{"formula": "GaCu2ScO4", "sg": "C2/m", "case": "using the ScCu2AlO4 cell parameters", "xc": "PBEsol", "mean nearest-neighbour (NN) spacing [Å]": 1.859, "Ga-site bond length averaged over the 6 nearest neighbours [Å]": 1.984}
{"formula": "antimony tritelluride (Sb2Te3)", "case": "two-dimensional structure", "xc": "PBE+D3", "ionization potential [eV]": 4.86}
{"formula": "ZnCdMg6O8", "sg": "C2/m", "case": "+0.75% [100] uniaxial strain", "xc": "vdW-DF", "cell volume per atom [Å³/atom]": 10.7}
{"formula": "MoSeTe", "sg": "P-6m2", "case": "biaxially strained by +3.6% in the (0001) plane", "xc": "rev-vdW-DF2", "min. optical phonon freq. at Γ (imag. as negative) [1/cm]": 23.64}
{"formula": "H2FeO2", "case": "two-dimensional structure, strained +1% along both in-plane axes", "xc": "MACE-MPA-0 (machine-learned potential)", "energy relative to the unstrained structure [meV/atom]": 0.894, "mean normal membrane stress (tension positive) [N/m]": 0.737}
{"formula": "vanadium mononitride (VN)", "sg": "Fm-3m", "case": "using the NbN cell parameters", "xc": "PBE", "D(E) averaged from about 0.2 eV below to about 0.2 eV above EF [states/eV per atom]": 1.306, "average vF [10⁵ m/s]": 2.677, "largest on-site spin moment [Bohr magnetons]": 1.089}
{"formula": "SnHf2SiO8", "sg": "Cmm2", "case": "biaxially strained by -0.75% in the (010) plane", "xc": "PBE", "cell length a [Å]": 6.566, "b [Å]": 6.683, "c-axis length [Å]": 6.173, "mass density [g cm⁻³]": 7.746, "mean nearest-neighbour (NN) spacing [Å]": 1.925, "d_min(O–first shell) [Å]": 1.815}
{"formula": "Pb2CGe", "sg": "P3m1", "xc": "PBEsol", "cell volume per atom [Å³/atom]": 21.9}
{"formula": "niobium arsenide (NbAs)", "sg": "I41md", "case": "biaxially strained by -1% in the (110) plane", "xc": "PW91", "energy relative to the unstrained structure [meV/atom]": 4.402, "mean in-plane stress σ∥ (positive = tensile) [GPa]": -3.909}
{"formula": "SnSi2O6", "sg": "C222", "xc": "PBE", "remark": "doubtful", "orientationally averaged effective hole mass (harmonic average) [m_e]": 1.984}
{"formula": "Sn2PbAu2Zn", "sg": "R3m", "xc": "MACE-MPA-0 (machine-learned potential)", "remark": "without LO-TO splitting", "ω_max(Γ) [1/cm]": 129}
{"formula": "α-sodium manganese dioxide", "xc": "PBE", "remark": "not the ground state", "cell volume per atom [Å³/atom]": 11.4, "observed": "volume 10.70 Å³/atom (diffraction)"}
{"formula": "CrNbSe2", "sg": "P-6m2", "case": "biaxially strained by -1% in the (10-10) plane", "xc": "PBEsol", "remark": "not the ground state", "magnetic moment per atom [μB per atom]": 1.05}
{"formula": "IrRuO4", "sg": "P21/c", "case": "ε_biax = -4.5% in the (001) plane, all other strains zero", "xc": "r2SCAN", "mean nearest-neighbour (NN) spacing [Å]": 1.925, "d_min(O–first shell) [Å]": 1.919, "longest O bond length in the first coordination shell [Å]": 1.956}
{"formula": "Ga2InN3", "sg": "I-4m2", "xc": "PBE", "K0 [GPa]": 150}
{"formula": "EuAgBi", "sg": "P63/mmc", "case": "+1% biaxial strain in the (0001) plane", "xc": "PBEsol", "remark": "doubtful", "D(E) averaged from about 0.2 eV below to about 0.2 eV above EF [states/eV per atom]": 0.778, "spin polarization near EF [%]": 86.05}